Simulation summary

GGA-PBEsol run on MgGeSe2 [R-3m] finished: ΔEf = -0.71 eV/atom
HSE run on LaIn2AuO6 [P-1] finished: speed of sound (shear waves, polycrystal) = 2.605 km/s, elastic Debye temperature θD = 362.1 K
r²SCAN run on K2H2Te [C2/c] finished: calculated Eg^dir = 3.818 eV
GGA-PBEsol run on CsIrSe2 [R3m] finished: bulk elastic modulus = 63 GPa
HSE run on chalcopyrite CdSnAs2 [I-42d], -1% biaxial strain in the (100) plane finished: volume = 28.0 Å^3/atom
SevenNet-0 (machine-learned potential) run on PbSiO4 [I-4] finished: volume = 19.8 Å^3/atom
GGA-PBEsol run on ZrTiRu [I4mm] finished: frequency of the lowest Γ-point optical mode (negative values denote imaginary frequencies) = 167.1 1/cm, phonon-limited in-plane resistivity ρab at 300 K = 22.46 micro-ohm cm, phonon-limited resistivity along the c axis at 300 K = 57.32 micro-ohm cm, electron-phonon coupling constant λ = 0.579, average distance an electron travels between collisions at 300 K = 3.879 nm
HSE run on In2TeMoO8 [Cmmm] finished: ΔEf = -1.48 eV/atom
GGA-PBEsol run on ordered Sr0.2Ca0.8O [C2/m], +0.8% biaxial strain in the (001) plane finished: E(ε) − E(0) = 1.293 meV/atom, average in-plane stress (σxx + σyy)/2 (tensile > 0) = 1.797 GPa
HSE run on AuNiSn4 [P4/mmm] finished: density of electronic states g(E) within roughly 0.4 eV on either side of the Fermi level = 0.368 states/eV per atom, frequency of the highest optical mode at Γ in the computed cell = 164.4 1/cm
MACE-MPA-0+D3(BJ) (machine-learned potential) run on SrRuTeO6 [P312], -0.8% uniaxial strain along [0001] finished: volume = 14.4 Å^3/atom
PET-OMAD-S (machine-learned potential) run on ordered Hf0.5Zr0.25Ti0.25N [P3m1] finished: bulk elastic modulus = 248 GPa
r²SCAN run on Ge3Si2C [I-4m2], at 10 GPa finished: volume = 16.6 Å^3/atom
vdW-DF-cx run on CaCd2Sb2 [P-3m1] finished: volume = 28.4 Å^3/atom; vs expt.: volume = 28.44 Å³/atom (diffraction)
SCAN+rVV10 run on MnS [I-4m2] finished: calculated band gap Eg = 2.06 eV
r²SCAN run on Zr4B2SbS [P-6m2] (remark: doubtful) finished: electrical resistivity at 300 K = 34.3 micro-ohm cm
GGA-PBEsol run on Sc2AsSe [P4/mmm] finished: C13 = 26.78 GPa, C33 = 229.3 GPa, C44 = 41.78 GPa, polycrystalline Poisson's ratio ν (Hill average) = 0.240, longitudinal sound velocity vl (polycrystalline) = 5.778 km/s, speed of sound (shear waves, polycrystal) = 3.378 km/s
PBEsol+D3(BJ) run on Sn5GeAs6 [Cm] (remark: doubtful: it includes the strain energy of another functional's geometry) finished: enthalpy of mixing ΔH_mix from the C2/m end members GeAs and SnAs = 7.124 meV/atom
HSE run on Co2TaSi2 [I4/mmm] finished: density of electronic states g(E) within roughly 0.2 eV on either side of the Fermi level = 0.306 states/eV per atom, Voigt–Reuss–Hill shear modulus = 134.7 GPa, polycrystalline Young's modulus (Hill) = 340.9 GPa, C11 = 401.8 GPa, C12 = 169.6 GPa, C13 = 152.2 GPa
r²SCAN run on ordered AlAs0.25Sb0.75 [Amm2] finished: lattice parameter a = 4.285 Å, unit-cell edge length b = 8.572 Å, lattice parameter c = 12.11 Å, calculated density = 4.091 g cm⁻³, average nearest-neighbour interatomic distance = 2.577 Å, shortest Al nearest-neighbour distance = 2.512 Å
HSE run on AgNbO3 [P4mm] finished: calculated Eg^dir = 3.201 eV, 50th-percentile optical transition energy = 7.942 eV; vs expt.: AgNbO3 (Pbcm): band gap = 2.8 eV (polycrystal, UV-vis absorption)
r²SCAN run on CsLi2ScBr6 [R-3] finished: calculated density = 3.226 g cm⁻³, average nearest-neighbour interatomic distance = 2.767 Å, lattice parameter a = 6.794 Å, lattice parameter c = 25.92 Å, mean distance d_avg of the 6 nearest atoms from the Sc site = 2.658 Å
rev-vdW-DF2 run on Y2Sc2AlN5 [R3m] (remark: doubtful: it includes the strain energy of another functional's geometry) finished: ΔEf = -1.79 eV/atom
GGA-PBEsol run on Rb3Cr3TeS5 [Cm] finished: total magnetic moment per atom = 0.75 μB/atom